First-principles data

Li$_5$CSe$_2$ (C2/m) / DFT (PBEsol) / calculated density 2.66 g/cm³
Ca$_5$Y$_4$O$_{11}$ (C2/m) / DFT (r2SCAN) / calculated density 4.31 g/cm³ / formation energy ΔE$_{cp}$ relative to the most competing phases 55 meV per atom / cohesive energy (E$_{coh}$) 6.40 eV atom⁻¹
ferrous sulfide (FeS) (Pnnm) / DFT (r2SCAN) / calculated density 3.88 g/cm³ / formation energy ΔE$_{cp}$ relative to the most competing phases 43 meV per atom / cohesive energy (E$_{coh}$) 4.32 eV atom⁻¹ / N(E$_F$) 0.46 per eV per atom; vs experiment: FeS (NiAs type, P63/mmc): cohesive energy = 4.14 eV per atom; FeS (α, P-62c): density = 4.74 g/cm³
La$_4$Au$_3$Zn$_4$Si$_3$ (Amm2) / DFT (r2SCAN) / calculated density 8.00 g/cm³ / formation energy ΔE$_{cp}$ relative to the most competing phases 19 meV per atom / cohesive energy (E$_{coh}$) 4.00 eV atom⁻¹ / N(E$_F$) 0.70 per eV per atom
Li$_4$YF$_7$ (F-43m) / DFT (PBE) / calculated density 2.48 g/cm³ / formation energy ΔE$_{cp}$ relative to the most competing phases 13 meV per atom / cohesive energy (E$_{coh}$) 4.90 eV atom⁻¹
Ni$_2$ZrSi (P6$_3$/mmc) / r2SCAN+rVV10 / calculated density 7.21 g/cm³ / formation energy ΔE$_{cp}$ relative to the most competing phases 47 meV per atom / cohesive energy (E$_{coh}$) 5.92 eV atom⁻¹ / N(E$_F$) 0.63 per eV per atom
Co$_3$O$_5$ (C2/c) / r2SCAN+U / calculated density 6.29 g/cm³ / formation energy ΔE$_{cp}$ relative to the most competing phases 93 meV per atom
Mo$_2$SeS$_3$ (P2$_1$/m) / r2SCAN+rVV10 / calculated density 5.41 g/cm³ / formation energy ΔE$_{cp}$ relative to the most competing phases 3 meV per atom / cohesive energy (E$_{coh}$) 4.92 eV atom⁻¹
wurtzite MgS (P63mc) / DFT (r2SCAN) / calculated density 2.06 g/cm³ / formation energy ΔE$_{cp}$ relative to the most competing phases 22 meV per atom / cohesive energy (E$_{coh}$) 3.99 eV atom⁻¹; vs experiment: MgS (Fm-3m): density = 2.68 g/cm³ (pycnometry), cohesive energy = 4.04 eV per atom (with the zero-point energy taken out)
Li$_5$Mo$_3$O$_8$ (R3m) / DFT (r2SCAN) / calculated density 5.22 g/cm³ / formation energy ΔE$_{cp}$ relative to the most competing phases -21 meV per atom / cohesive energy (E$_{coh}$) 5.18 eV atom⁻¹
GdTi$_3$Te$_6$ (C2/m) / r2SCAN+rVV10 / calculated density 6.17 g/cm³ / cohesive energy (E$_{coh}$) 4.43 eV atom⁻¹
silver tungsten sulfide (Ag$_2$WS$_4$) (P-42c) / DFT (r2SCAN) / calculated density 4.31 g/cm³ / formation energy ΔE$_{cp}$ relative to the most competing phases 76 meV per atom / cohesive energy (E$_{coh}$) 4.02 eV atom⁻¹